{"formula": "Cu4LaSi4", "sg": "No. 63", "case": "spin polarisation off", "xc": "r2SCAN", "theoretical band gap E_g [eV]": 0.00}
{"formula": "ClLaNb2O7Rb2", "sg": "No. 123", "xc": "r2SCAN", "density ρ [g/cm^3]": 4.69, "formation energy with respect to competing phases [meV per atom]": 19, "E_coh [eV/atom]": 5.99}
{"formula": "Ni2P6Pt", "sg": "No. 14", "xc": "HSE06", "theoretical band gap E_g [eV]": 0.00}
{"formula": "MgPt", "sg": "P4/mmm", "xc": "r2SCAN", "elastic shear modulus [GPa]": 67, "modulus of elasticity [GPa]": 172}
{"formula": "cadmium hydroxide", "sg": "No. 31", "experimental value": "Cd(OH)2 (Cm): volume 9.85 Å³/atom (diffraction)", "xc": "r2SCAN", "cell volume per atom [Å^3/atom]": 9.8}
{"formula": "Cl10K2Ni3Tl2", "sg": "No. 12", "xc": "r2SCAN+U", "largest atomic magnetic moment [μB]": 1.66, "saturation magnetisation μ_0M_s [T]": 0.00, "energetic preference for ferromagnetism over the lowest-lying alternative ordering [meV per magnetic atom]": -35}
{"formula": "Rb2TiVCl6", "sg": "P-3m1", "xc": "r2SCAN+U+rVV10", "formation energy per atom [eV/atom]": -1.98}
{"formula": "DyAuSi", "sg": "P-6m2", "xc": "r2SCAN", "density ρ [g/cm^3]": 10.43, "formation energy with respect to competing phases [meV per atom]": 10, "electronic density of states at the Fermi level N(E_F) [per eV per atom]": 0.49}
{"formula": "scheelite-type hafnium germanate", "experimental value": "volume 10.34 Å³/atom (diffraction)", "xc": "HSE06+D3", "cell volume per atom [Å^3/atom]": 10.1}
{"formula": "iron tetrafluoride", "sg": "No. 2", "xc": "PBE", "density ρ [g/cm^3]": 2.51, "formation energy with respect to competing phases [meV per atom]": 18, "E_coh [eV/atom]": 3.83}
{"formula": "RbSm2CuSe4", "sg": "Cmcm", "xc": "r2SCAN", "remark": "4f levels left out", "theoretical minimum direct energy gap [eV]": 1.18}
{"formula": "CsI6RbZr", "sg": "No. 216", "case": "gap: HSE06", "xc": "the Bethe-Salpeter equation (on r2SCAN's bands, from HSE06's gap)", "E_opt (lowest bright exciton, band gap from HSE06) [eV]": 2.09}